Calculated properties

According to DFT (PBEsol), AgAu2Sn (No. 216) has a formation energy of -0.05 eV atom⁻¹.

At the DFT (PBEsol) level, TiGeSiN4 (Cm) shows a crystallographic density D_x of 5.022 g/cm3, an average nearest-neighbour interatomic distance of 1.865 Å, a unit-cell parameter a of 10.01 Å, a lattice constant b of 5.711 Å, a unit-cell parameter c of 5.783 Å and a cell angle beta (conventional cell) of 125.0 degrees.

According to r2SCAN meta-GGA, Co3Pt (No. 221) (at 20 gigapascals) has a net magnetization of 1.51 μ_B/atom.

At the SevenNet-l3i5 (machine-learned potential) level, α-LiAlO2 (R-3m) shows a volume of 8.3 Å^3/atom. Experimentally, LiAlO2 (P41212) has a volume of 10.52 Å³/atom (diffraction).